Task: estimate the PBEsol result for BiLiO3 (space group R3c).
Answer: volume per atom 11.6 Å³ per atom

Task: estimate the GLLB-SC result for NiAs-type MgTe (space group P63/mmc) (+1% uniaxial strain along [1-100]).
Answer: theoretical bandgap 2.31 eV
In the lab, unstrained MgTe (F-43m) shows a band gap of 3.6 eV.

Task: estimate the r2SCAN result for Au5TiAs (space group P4/mmm).
Answer: formation energy per atom -0.05 eV atom⁻¹

Task: estimate the r2SCAN result for AuCdSb (space group P6_3mc).
Answer: bulk elastic modulus 73 GPa

Task: estimate the HSE06 result for LaRuZn4 (space group F-43m).
Answer: Poisson's ratio (Voigt–Reuss–Hill average) 0.320, polycrystalline longitudinal sound velocity 4.329 km s⁻¹, S-wave velocity of the polycrystalline material 2.226 km s⁻¹ and ΘD (elastic) 288.7 K

Task: estimate the optPBE-vdW result for Hg3Cd5Se6Te2 (space group R3m) (remark: doubtful: it includes the strain energy of another functional's geometry).
Answer: formation energy per atom -0.36 eV atom⁻¹

Task: estimate the mBEEF result for Yb2PdPtSb2 (space group P-4m2).
Answer: volume per atom 22.9 Å³ per atom

Q: What does r2SCAN give for Ti3Co4Cu (space group R-3m)?
A: The bulk elastic modulus is 202 GPa.